Simulation summary

Crystal  Space group  Method  Remark  Result  measured
β′-AgMg  -  DFT-r2SCAN  -  electron-phonon mass enhancement parameter λ 0.236; electronic mean free path ℓ at 300 K 25.84 nm  -
In₃La  Pm-3m, #221  DFT-PBEsol  doubtful  electron-phonon mass enhancement parameter λ 0.466  electron–phonon coupling constant 0.44 (by McMillan's formula, from Tc and heat capacity)